First-principles data

At the r²SCAN+rVV10 level, orthorhombic Bi$_2$SiO$_5$ in Cmc2$_1$, no. 36 shows a B$_0$ of 87 GPa. In the lab, Bi2SiO5 (monoclinic ferroelectric, Cc) shows a bulk modulus of 69 GPa (300 K, high-pressure synchrotron powder XRD).
At the r²SCAN+D4 level, mitrofanovite Pt3Te4 in R-3m shows an average volume per atom of 23.8 Å³/atom. In experiments on it, the volume is 23.21 Å³/atom (diffraction).
According to r²SCAN, hexagonal TiCu$_5$ in P$\bar{6}$2m, no. 189 (spin-orbit: if heavy) has an ω$_{log}$ (r2SCAN, with any SOC correction) of 18.7 meV, a r2SCAN London penetration depth λ$_L$ in the clean limit, including any SOC correction of 53 nm, a clean-limit coherence length (r2SCAN, with any SOC correction) of 1104 nm and a λ × mean-squared phonon energy from r2SCAN (SOC correction included, if any) of 189 meV².
At the isotropic Eliashberg theory in PBEsol, with spin-orbit coupling level, Nb3Se2 in I4/mmm shows a superconducting critical temperature T$_c$ (isotropic Migdal–Eliashberg, SOC included) of 0.2 K.
According to PBEsol, with HSE06's band energies, zinc-blende ZnSe in F$\bar{4}$3m, no. 216 has a μ$_{amb}$ of 146 cm²/Vs.
At the r²SCAN level, rhombohedral ScAl(BO$_3$)$_2$ in R$\bar{3}$, no. 148 shows a maximum directional lattice thermal conductivity at room temperature from the Boltzmann transport equation with r2SCAN of 22.80 W/(m K).
At the derived from displacements and Berry phases for the dielectric response (r²SCAN+U) level, Fe9Ti7O24 in P1 shows a mean polar phonon frequency of 278 cm-1.
At the r²SCAN level, cubic Ca$_6$SnO$_8$ in Fm$\bar{3}$m, no. 225 shows a maximum directional lattice thermal conductivity at room temperature from the Boltzmann transport equation with r2SCAN of 8.66 W/(m K).